Calculations on Ga3B2P2Sb3 (#119) with rMS-RPBEl yield a N(E) within ~0.2 eV of EF of 0.065 states/eV per atom.
With B1WC, we obtain for GeBiTe3 (#148) a computed lowest direct bandgap of 0.757 eV.
With PET-OMat-S (machine-learned potential), we obtain for CdZn5S4Te2 (#146) a mean atomic volume of 24.1 A^3/atom.
Calculations on Ru3CoNi4 (P4/mmm) with PBEsol yield a ρ_calc of 10.70 g/cc, a ⟨dNN⟩ of 2.511 Å, a lattice parameter along the a axis of 2.543 Å, a lattice constant c of 14.32 Å and an average distance from the Ru site to its 12 nearest neighbors of 2.558 Å.
Calculations on Sc3Ga2Al2N7 (R3m) with HSE06 yield a computed electronic band gap of 1.81 eV.
Calculations on Fe5Ge (#164) (-0.5% biaxial strain in the (11-20) plane) with PBEsol yield a strain perpendicular to the (11-20) plane of 0.361 %.
With HSE06, we obtain for UGeS (#129) a formation energy from the elements of -1.42 eV/atom.
With AM05, we obtain for MgMoS4 (#13) a computed electronic band gap of 0.00 eV.
With PET-OMAD-S (machine-learned potential), we obtain for Ti2ZnRh5 (#139) a Hill shear modulus of 107.4 GPa, a modulus of elasticity (Hill average) of 276.1 GPa, a stiffness matrix element C11 of 381.2 GPa, a stiffness matrix element C12 of 76.51 GPa, a stiffness matrix element C13 of 178.0 GPa and a stiffness matrix element C33 of 303.4 GPa.
With LDA, we obtain for InSnCrF6 (P3) a magnetic moment per atom of 0.33 μB per atom.
With HSE06+D3, we obtain for InGa7Te2Se6 (#156) (+2.4% biaxial strain in the (0001) plane) (remark: doubtful: the cell may not be fully relaxed) a mean atomic volume of 27.8 A^3/atom.
Calculations on C18H10Br2N2O4 (P21/c) (at 2 GPa) with r2SCAN+D3(BJ) yield a lattice parameter along the a axis of 11.71 Å, a unit-cell parameter b of 4.745 Å, a lattice constant c of 13.53 Å, a ρ_calc of 2.219 g/cc, a ⟨dNN⟩ of 1.210 Å and a volume change of -9.783 %.
Calculations on In2Al5Sb6As (R3m) with PET-MAD-S 1.6+D3(BJ) (machine-learned potential) yield a stiffness matrix element C44 of 22.15 GPa, a Hill-averaged Poisson ratio of 0.291, an empirical Vickers hardness estimate of 3.794 GPa, a longitudinal sound velocity vl (polycrystalline) of 4.258 km s⁻¹, a vt (polycrystal) of 2.313 km s⁻¹ and a Debye characteristic temperature from elastic data of 248.5 K.
With r2SCAN, we obtain for L10 MnNi (P4/mmm) a N(E) within ~0.4 eV of EF of 0.646 states/eV per atom and a largest local spin magnetic moment μ_spin of 3.728 μ_B.
Calculations on NbZr3Se5Te3 (P3m1) with PBEsol (remark: doubtful: it includes the strain energy of another functional's geometry) yield a formation energy from the elements of -0.94 eV/atom.
With GW (G₀W₀@HSE06), we obtain for Ga4BSbAs4 (Imm2) a computed electronic band gap of 0.87 eV.
Calculations on CaZrSiGeO7 (P1) (-2.4% biaxial strain in the (001) plane) with PET-OMat-S (machine-learned potential) yield an elastic strain energy of 10.09 meV atom⁻¹ and a mean in-plane stress (negative in compression) of -5.129 GPa.
Calculations on RbLiPbF6 (#149) with BLYP yield a mean atomic volume of 19.2 A^3/atom.
Calculations on UCu2Si2 (#139) with PBEsol yield a mean atomic volume of 15.1 A^3/atom. In the lab, UCu2Si2 (I4/mmm) shows a volume of 15.75 Å³/atom (diffraction).
With HSE06, we obtain for Ta2TiSiC4 (#156) (-2% biaxial strain in the (10-10) plane) a N(E) within ~0.2 eV of EF of 0.284 states/eV per atom, an elastic strain energy of 9.299 meV atom⁻¹ and a mean in-plane stress (negative in compression) of -6.346 GPa.
Calculations on La3Au3Sb2AsH3 (#146) with r2SCAN yield a mean atomic volume of 20.3 A^3/atom.
With MGGAC, we obtain for V2PdSi2 (#127) (-2.25% biaxial strain in the (001) plane) a N(E) within ~0.2 eV of EF of 0.834 states/eV per atom.
With PBEsol+DMFT, we obtain for TiZrVTe6 (#8) (+0.8% biaxial strain in the (001) plane) a largest long-lived d-shell local moment in the paramagnetic state of 1.830 μ_B, a largest instantaneous d-shell magnetic moment of 2.437 μ_B and a QP mass enhancement of 2.515.
With r2SCAN, we obtain for Ba2SiSe2S2 (#11) a mean atomic volume of 28.9 A^3/atom.
With PBEsol+DMFT, we obtain for TaRuFe2 (#123) a largest long-lived d-shell local moment in the paramagnetic state of 0.994 μ_B, a largest instantaneous d-shell magnetic moment of 1.997 μ_B and a QP mass enhancement of 2.251.
Calculations on V4Nb2MoWSe16 (#38) with BEEF-vdW yield a computed electronic band gap of 0.00 eV.
With r2SCAN, we obtain for NiLi2Mn2O6 (#146) a computed electronic band gap of 1.69 eV.
With SOGGA11, we obtain for HfMnAuRh (#216) a N(E) within ~0.2 eV of EF of 0.674 states/eV per atom, a Fermi velocity averaged over the Fermi surface of 5.403 10⁵ m/s, a spin polarization P close to the Fermi level of -20.78 % and a largest local spin magnetic moment μ_spin of 3.907 μ_B.
With rVV10, we obtain for MnFe2PdCo2 (#99) a mean atomic volume of 12.7 A^3/atom.
Calculations on RbAuF6 (#148) (-0.5% biaxial strain in the (0001) plane) with HSE06 yield a lattice parameter along the a axis of 7.763 Å, a lattice constant c of 7.769 Å, a ρ_calc of 4.871 g/cc, a smallest first-neighbour distance of rubidium of 3.021 Å and a longest Rb bond length in the first coordination shell of 3.148 Å. As measured, unstrained RbAuF6 (R-3) has a = 7.638 Å (powder X-ray diffraction).
With PBEsol, we obtain for triuranium silicide (U3Si) (#139) (started as Fmmm) a formation energy from the elements of -0.24 eV/atom. Experimentally, U3Si (I4/mcm) has a formation enthalpy of -105 kJ/mol, or -0.271 eV per atom (at 298 K, by calorimetry).
With AM05, we obtain for ordered In0.4Ga0.6P (#44) (+1.6% biaxial strain in the (100) plane) a computed electronic band gap of 0.78 eV. In the lab, In0.4Ga0.6P (alloy, F-43m) shows a band gap of 1.85 eV (approximate; 30-35 nm film made by In ion implantation of GaP(111) and annealing).